Calculated properties

Compound & Space group & Case & Method & Remark & Volume per atom [Å³/atom] & experiment \\
\hline
tetragonal Ba2CdH6 & I4/mmm & - & MS2 & - & 14.7 & - \\
monoclinic AuGaSTe & Cc & - & PET-MAD-S 1.6 (machine-learned potential) & - & 26.1 & - \\
orthorhombic Cu2ZnSnS4 & Fmm2 & - & GGA-PBEsol & - & 19.4 & Cu2ZnSnS4 (I-4): volume 20.02 Å³/atom (293 K, diffraction) \\
monoclinic Pb3Zn4Te7 & Cm & - & PBE0 & - & 35.5 & - \\
PtCuGaAl & F-43m & - & MACE-MPA-0 (machine-learned potential) & - & 14.1 & - \\
trigonal BaMgAg2Ta2O8 & P-3 & - & SevenNet-0 (machine-learned potential) & - & 15.3 & - \\
rhombohedral Fe2CoPd3Ni2 & R3m & 6 GPa & r2SCAN meta-GGA & - & 12.4 & - \\
trigonal ordered BeHg3S2.5Se1.5 & P3m1 & - & vdW-DF2 & - & 27.2 & - \\
monoclinic MoAs2 & C2/m & (001) in-plane biaxial strain of +3.6% & GGA-PBEsol & - & 17.4 & unstrained MoAs2 (C2): volume 16.77 Å³/atom (diffraction) \\
Fe5Co2Ni & R3m & +2.4% biaxial strain in the (0001) plane & MEAM (force field) & - & 11.9 & - \\
NF & P-1 & - & rev-vdW-DF2 & doubtful & 16.3 & - \\
orthorhombic HCl & Pnma & 6 GPa & SevenNet-0+D3(BJ) (machine-learned potential) & - & 13.8 & HCl (Cmc21) at ambient pressure: volume 19.77 Å³/atom (diffraction) \\
tetragonal Hf2FeSi & I-4m2 & - & HSE06 hybrid DFT & doubtful: the cells may be in different spin or electronic states, so their differences needn't come from the stated change & 16.6 & - \\
tetragonal Sc2Ni9Ga & P4/mmm & (001) in-plane biaxial strain of +2.4% & GGA-PBEsol & - & 12.0 & - \\
rhombohedral C6H18Cr2N12 & R-3 & 4 GPa & rVV10 & - & 8.8 & - \\
cubic Rb3N & Pm-3m & - & CHGNet 0.3.0 (machine-learned potential) & - & 52.5 & - \\